DFT results

At the r2SCAN+SOC level, Rh3Zn2Sb (space group P-3m1) shows a cell volume per atom of 14.5 Å^3/atom.
As measured, unstrained Nb (Im-3m) has a volume of 18.07 Å³/atom (diffraction). According to HSE, omega-Nb (space group P6/mmm) (+1.5% uniaxial strain along [1-100]) has a cell volume per atom of 18.4 Å^3/atom.
According to PET-MAD-S 1.6 (machine-learned potential), Cd2Si2AsP3 (space group C2) (on the lattice of Cd2Ge2AsP3) has a lowest Γ-point phonon frequency excluding acoustic modes (imaginary reported as negative) of 67.78 cm-1.
At the r²SCAN level, SrTeF6 (space group Fm-3m) shows a computed band-gap energy of 4.83 eV.